Calculated properties

At the PBEsol level, HfO2 [P3221, No. 154] shows an average volume per atom of 24.3 Å³/atom. When HfO2 (P21/c) is measured, the volume is 11.53 Å³/atom (diffraction).
At the rigid-ion Morse (force field) level, Ba2SrTi3O9 [P4/mmm, No. 123] (uniaxially strained by -4.5% along [100]) shows an average volume per atom of 12.4 Å³/atom.
At the PET-OMAD-S (machine-learned potential) level, TaMoGeSi3 [Amm2, No. 38] ((001)-plane biaxial strain: -0.75%) shows an average volume per atom of 14.1 Å³/atom.
At the PBEsol level, CaAgZn [C2/m, No. 12] ((001)-plane biaxial strain: -0.75%) shows an average volume per atom of 21.0 Å³/atom.
According to PBE+D3(BJ), HfSnSSe3 [P3m1, No. 156] ((0001)-plane biaxial strain: -2%) has an average volume per atom of 23.5 Å³/atom.
At the PBEsol level, ordered MgS0.5Te0.5 [P3m1, No. 156] shows an average volume per atom of 27.5 Å³/atom.
At the PET-MAD-S 1.6 (machine-learned potential) level, AgAu2 [Cmcm] shows an average volume per atom of 17.7 Å³/atom.
At the PBE level, LiNbS3 [R3c, No. 161] shows an average volume per atom of 19.6 Å³/atom.
At the SevenNet-l3i5 (machine-learned potential) level, AlTaN2O [C2/m, No. 12] shows an average volume per atom of 12.0 Å³/atom.
At the PET-OMat-S (machine-learned potential) level, TiNiSi2 [P4/mmm, No. 123] ((001)-plane biaxial strain: +1.5%) shows an average volume per atom of 13.0 Å³/atom.
According to PET-OMat-S+D3(BJ) (machine-learned potential), ZnSnS3 [R-3] has an average volume per atom of 21.0 Å³/atom.
According to PET-MAD-S 1.6+D3(BJ) (machine-learned potential), CaSnF4 [P4/nmm, No. 129] has an average volume per atom of 14.5 Å³/atom.
At the PET-OMAD-S (machine-learned potential) level, ordered Mg0.75Zn0.25O [P4/mmm, No. 123] (uniaxially strained by -4.5% along [001]) shows an average volume per atom of 9.3 Å³/atom.
At the r2SCAN level, ordered NiGe0.4Si0.6 [P4/mmm, No. 123] shows an average volume per atom of 11.8 Å³/atom.
According to PBE, In2O3 [Pbcn, No. 60] has an average volume per atom of 12.8 Å³/atom. As measured, In2O3 (R-3c) has a volume of 12.61 Å³/atom (diffraction).
According to r2SCAN, BaMgF2Br2 [Cm, No. 8] has an average volume per atom of 23.4 Å³/atom.
At the PBE level, Ti5NbC3N3 [P3m1, No. 156] (uniaxially strained by -1% along [1-100]) shows an average volume per atom of 10.0 Å³/atom.
At the WC level, half-Heusler LuNiSb [F-43m, No. 216] shows an average volume per atom of 19.7 Å³/atom. In the lab, LuNiSb (F-43m) shows a volume of 20.04 Å³/atom (diffraction).
At the PBE level, Mn3Co2Ni [P4/mmm, No. 123] shows an average volume per atom of 11.9 Å³/atom.
At the r2SCAN level, akimotoite (MgSiO3) shows an average volume per atom of 8.8 Å³/atom. As measured, it has a volume of 8.75 Å³/atom (diffraction).
According to LDA, TiSiC2 [P3m1, No. 156] has an average volume per atom of 11.3 Å³/atom.
According to PBE, NaLaPd10 [P6/mmm] has an average volume per atom of 18.7 Å³/atom.
At the PET-OMAD-S (machine-learned potential) level, KLaHfNbO6 [F-43m] shows an average volume per atom of 13.4 Å³/atom.
According to PBEsol, Sc2InN3 [P-3m1, No. 164] has an average volume per atom of 11.6 Å³/atom.
According to revTPSS, AlNbO4 [P-4m2, No. 115] has an average volume per atom of 9.9 Å³/atom.
According to r2SCAN, NiO [Fm-3m] (remark: not the ground state; doubtful) has an average volume per atom of 9.2 Å³/atom. In the lab, it shows a volume of 9.11 Å³/atom (diffraction).
According to r2SCAN, ZrTi2NbSi8 [Pm, No. 6] (uniaxially strained by -2% along [100]) has an average volume per atom of 14.9 Å³/atom.
At the rev-vdW-DF2 level, H2CoO2 [P-3m1, No. 164] ((0001)-plane biaxial strain: -0.8%) shows an average volume per atom of 7.7 Å³/atom.
At the PET-OMat-S (machine-learned potential) level, SnC [P63mc, No. 186] shows an average volume per atom of 16.4 Å³/atom.
According to PBE, HfZrSnO6 [P3m1, No. 156] (under an applied pressure of 2.5 GPa) has an average volume per atom of 11.0 Å³/atom.
According to PBE, Fe6SnGe2Si3 [P3m1] has an average volume per atom of 14.1 Å³/atom.
According to SevenNet-0 (machine-learned potential), delafossite AgInO2 [R-3m] has an average volume per atom of 15.4 Å³/atom. In the lab, AgInO2 (R-3m) shows a volume of 14.63 Å³/atom (diffraction).